Computed values

orthorhombic BaCu<sub>4</sub>Se<sub>3</sub> [Cmcm]
functional: GGA-PBEsol
mass density: 6.78 g/cm³

SrBiI [P4/nmm]
functional: GGA-PBE
mass density: 6.43 g/cm³
energy relative to the most stable decomposition products: -1 meV atom⁻¹
cohesive energy per atom: 2.98 eV/atom
density of states at the Fermi level: 0.31 per eV per atom

tetragonal RbZn<sub>2</sub>AsTe [I4mm]
functional: HSE06 with spin-orbit coupling
HSE06 spin-splitting energy ΔE at the CBM: 0.000 meV
E<sub>g</sub> (HSE06+SOC): 1.41 eV
HSE06 spin splitting at the valence band maximum: 0.000 meV
HSE06 valence-band split-off energy: 0.592 eV
α<sub>R</sub> (CBM, HSE06): 0.01 eV Å
Rashba parameter at the valence band maximum (HSE06): 0.02 eV Å

RbLaTiO4 [P4/nmm]
functional: r²SCAN
net magnetization: 0.00 μ_B/atom

rhombohedral SrIn<sub>2</sub>Se<sub>2</sub> [R-3m]
functional: r²SCAN+rVV10, averaged at 300 K
average hole effective mass: 0.43 m0

hexagonal NaHgSb [P6<sub>3</sub>/mmc]
functional: r²SCAN+rVV10
ΔE<sub>f</sub>: -0.28 eV/atom

monoclinic Ca<sub>2</sub>MgGaN<sub>3</sub> [Cm]
functional: r²SCAN, for one domain at 0 K
absolute c-axis piezoelectric strain coefficient d<sub>33</sub>: 0.6 pC/N

ThRu2Si2 [I4/mmm]
functional: r²SCAN
solar absorptivity of a planar surface: 51 %
LSPR quality factor −ε′/ε″ (λ = 633 nm): 0.00
power reflection coefficient at 633 nm: 45 %
T<sub>vis</sub> (daylight, 10 nm thick film): 28 %
polarised reflectance contrast ΔR at 633 nm: 7 points
mean interband contribution to Im ε between 800 and 2500 nm: 15.7

tetragonal NaBa<sub>2</sub>Tl<sub>9</sub> [P4/mmm]
functional: GGA-PBEsol
net magnetization: 0.00 μ_B/atom

orthorhombic RhOF [Pmn2<sub>1</sub>]
functional: HSE06
calculated minimum direct energy gap: 2.26 eV

Ru2RhPt4H [I4/mmm]
functional: r²SCAN
mass density: 17.29 g/cm³
energy relative to the most stable decomposition products: 79 meV atom⁻¹
cohesive energy per atom: 5.34 eV/atom
density of states at the Fermi level: 1.10 per eV per atom

tetragonal Ru<sub>2</sub>GaAl<sub>2</sub> [I4/mmm], wavelength: 633, thickness: 10
functional: r²SCAN
lowest plasma energy ħω_p over all polarisations: 2.43 eV
intermediate principal plasma energy normalized to the largest: 1
width of the transparency window above the lowest plasmon: 0.00 eV
power reflection coefficient at 633 nm: 43 %
LSPR quality factor −ε′/ε″ (λ = 633 nm): 0.00
lightness in CIE L*a*b* colour space: 71

monoclinic niobium oxydichloride (NbOCl<sub>2</sub>) [C2], gap: G0W0, wavelength: 589, thickness: 500
functional: r²SCAN+rVV10 with independent particles and G0W0's gap, at long wavelengths
long-wavelength refractive index (IPA): 2.21
Δn(ω→0) in the IPA: 0.437

Tl2HfSnSe4 [C2/c]
functional: r²SCAN+rVV10
net magnetization: 0.00 μ_B/atom

orthorhombic CsHgBr<sub>3</sub> [Pmm2]
functional: r²SCAN+rVV10
mean atomic volume: 34.9 Å³/atom
measured: CsHgBr3 (P32): volume = 37.04 Å³/atom (296 K, diffraction)

rhombohedral cadmium(II) chloride (CdCl<sub>2</sub>) [R-3m]
functional: r²SCAN+D4
remark: without LO-TO splitting
highest phonon wavenumber at q = 0 (without LO–TO splitting): 230 1/cm

orthorhombic LiCaSb [Pnma]
functional: r²SCAN+rVV10
mass density: 3.86 g/cm³
energy relative to the most stable decomposition products: -89 meV atom⁻¹
cohesive energy per atom: 3.32 eV/atom

rhombohedral LiIn<sub>3</sub>Bi [R3m]
functional: r²SCAN+rVV10
solar absorptivity of a planar surface: 52 %
LSPR quality factor −ε′/ε″ (λ = 532 nm): 0.00
power reflection coefficient at 532 nm: 41 %
T<sub>vis</sub> (daylight, 10 nm thick film): 31 %
polarised reflectance contrast ΔR at 532 nm: 10 points
intermediate principal plasma energy normalized to the largest: 1

Nb2CuC [P63/mmc]
functional: GGA-PBEsol
ΔE<sub>f</sub>: -0.24 eV/atom

orthorhombic Tl<sub>2</sub>BeCl<sub>4</sub> [Pnma]
functional: r²SCAN+rVV10
static dielectric constant κ: 15.9

hexagonal CaZnC<sub>3</sub> [P6/mmm], wavelength: 532, thickness: 10
functional: GGA-PBEsol
CIE 1976 a,b chroma: 2
solar absorptivity of a planar surface: 37 %
T<sub>vis</sub> (daylight, 10 nm thick film): 48 %
hyperbolic window width ΔE: 0.78 eV
polarised reflectance contrast ΔR at 532 nm: 39 points

orthorhombic NaCaVO<sub>4</sub> [Cmcm]
functional: HSE06
calculated minimum direct energy gap: 5.34 eV

orthorhombic Y<sub>2</sub>AgHg<sub>3</sub> [Pmm2]
functional: r²SCAN+rVV10
charge-current spin polarization P<sub>j</sub> (majority spin positive): 0.0 %
v<sub>F</sub> (rms): 6.01 10⁵ m/s
min. plasma freq. over all directions: 3.81 eV
ρ × λ: 15.8 10⁻¹⁶ Ω m²
ρλ figure of merit along the optimum axis: 10.1 10⁻¹⁶ Ω m²
resistivity × electron MFP, worst axis: 23.4 10⁻¹⁶ Ω m²

hexagonal Lu<sub>2</sub>Al [P6<sub>3</sub>/mmc]
functional: r²SCAN+rVV10
net magnetization: 0.00 μ_B/atom